Calculated properties

r²SCAN predicts that TaV3Ru6 (space group P21/m) has a bulk modulus K of 272 GPa.
r²SCAN predicts that Mn3GaGe4(103) surface (space group P-4n2) has a γ_surf of 0.8 J/m².
r²SCAN+rVV10 gives Pb2HfO6 (space group P2_1/c) a crystal density of 10.01 g cm⁻³, an energy relative to the most stable decomposition products of 24 meV/atom and a cohesive energy of 5.28 eV/atom.
HSE gives Mn3PdO8·4H2O (space group P-1) a calculated bandgap of 2.8 eV.
r²SCAN+rVV10 gives the (10-12) surface of La4Ir9Si2 (space group P-3m1) a γ_surf of 2.1 J/m².
r²SCAN predicts that Ba2CdTi2O7(001) surface (space group P-42_1m) has a γ_surf of 0.8 J/m².
r²SCAN predicts that LiFePt2 (space group P4/mmm) has an E_form of -0.4 eV/atom.
the study of a defect (r²SCAN, against HSE06's band edges) gives Al on Hf's site in Hf2TaO2N3 (space group Cmcm) a mid-gap defect formation energy in the most favourable chemical-potential limit of 2.25 eV.
r²SCAN predicts that Li5Zn2N3 (space group R3m) has a cell volume per atom of 11 Å³/atom.
r²SCAN gives Cu2NiAl(221) surface (space group P4/mmm) (spin-unpolarized) an E_vac − EF of 4.6 eV.
r²SCAN predicts that TaCo (space group Pnma) has a mean formation energy of a set of vacancies of 2.62 eV.
r²SCAN gives WPt3 (space group Pmmn) a net spin moment of 0.0 μ_B/atom.
r²SCAN+rVV10 predicts that Mg3In4 (space group Cmmm) has a net spin moment of 0.0 μ_B/atom.
HSE gives Sn3GeO8 (space group Cmmm) a calculated minimum direct energy gap of 2.85 eV and a bandgap calculated with spin–orbit coupling (SOC) of 2.85 eV.
r²SCAN gives NbSi2 (space group Cmcm) an E_form of -0.4 eV/atom. In the lab, NbSi2 (P6222) shows a formation enthalpy of -138 kJ/mol (298 K).
DFT-LDA predicts that LuWN3 (space group C2/c) has a cell volume per atom of 14 Å³/atom.
r²SCAN+rVV10 gives Ag3VTe4(311) surface (space group P-43m) (remark: may be polar) a γ_surf of 0.5 J/m².
r²SCAN gives Zr9N10 (space group R-3m) an E_form of -1.8 eV/atom.
r²SCAN predicts that Ag6Ti2SnS9 (space group R3) has a crystal density of 5.19 g cm⁻³, an energy relative to the most stable decomposition products of 33 meV/atom and a cohesive energy of 3.76 eV/atom.
r²SCAN+rVV10 predicts that Ag3AsSe4(120) surface (space group Pmn2_1) (remark: perhaps lowered by a distortion) has a γ_surf of 0.3 J/m².
HSE gives β′-MoO3 (space group P21/c) a calculated minimum direct energy gap of 2.83 eV. In experiments on MoO3 (orthorhombic alpha-MoO3, Pnma), the smallest direct gap is 3.2 eV (nanostructure, diffuse reflectance spectroscopy).
r²SCAN+rVV10 predicts that TiZnGa2(111) surface (space group P4/mmm) has a γ_surf of 1.5 J/m².
a learned potential, on slabs that it relaxed and DFT didn't gives 3R-AgNiO2 (space group R-3m) an average surface energy of the equilibrium crystal shape from slabs relaxed with a machine-learned potential rather than DFT of 0.93 J/m², a Wulff area fraction of the main facet family from slabs relaxed with a machine-learning potential but not with DFT of 77 %, a flatness of the Wulff construction from slabs optimized with a machine-learned interatomic potential and not with DFT of 1, an elongation of the Wulff polyhedron based on surface slabs relaxed by a machine-learned force field instead of DFT of 1.6 and a sphericity Ψ of the Wulff construction from slabs optimized with a machine-learned interatomic potential and not with DFT of 0.84.
r²SCAN+rVV10, with faces that a learned potential relaxed and DFT didn't gives CsBiHf2S6 (space group Pnma) an E_form of a 5 nm particle from MLFF-relaxed slabs not re-relaxed in DFT of -1.377 eV/atom.
r²SCAN predicts that VRh6Zn5 (space group Cmmm) has a bulk modulus K of 206 GPa.
the study of a defect (r²SCAN, against HSE06's band edges, with one trapped carrier's self-interaction removed) predicts that a Li substitutional on Be in CuMg4Zn4Be6AlTe16 (space group I-4) has a mid-gap defect formation energy in the most favourable chemical-potential limit of -0.05 eV.
r²SCAN predicts that Mg2B (space group P-3m1) has a crystal density of 2.07 g cm⁻³, an energy relative to the most stable decomposition products of 22 meV/atom and a N(EF) of 0.27 per eV per atom.
r²SCAN+rVV10 predicts that Mg4Te3Se (space group P-4m2) has a crystal density of 3.70 g cm⁻³, an energy relative to the most stable decomposition products of 19 meV/atom and a cohesive energy of 3.31 eV/atom.
r²SCAN gives the (210) surface of KBiO3 (space group Fd-3m) (remark: may be polar) a γ_surf of 0.7 J/m².
r²SCAN predicts that Ag2CdSnTe3S(010) surface (space group Cm) (remark: on (010), next to Cd and Te) has a DFT-r2SCAN reaction barrier for H2 dissociation from the adsorbed molecular precursor of 1.14 eV, a DFT-r2SCAN reaction barrier for H2 dissociation starting from the free molecule and clean surface of 1.07 eV and an ETS for H2 dissociation in r2SCAN of 1.07 eV.
r²SCAN predicts that Sr5Ta4O15 (space group P-3c1) has a bulk modulus K of 138 GPa.
HSE gives ScAlTiO5 (space group Pnma) a calculated minimum direct energy gap of 4.85 eV, a crystal density of 3.68 g cm⁻³ and an energy relative to the most stable decomposition products of 39 meV/atom.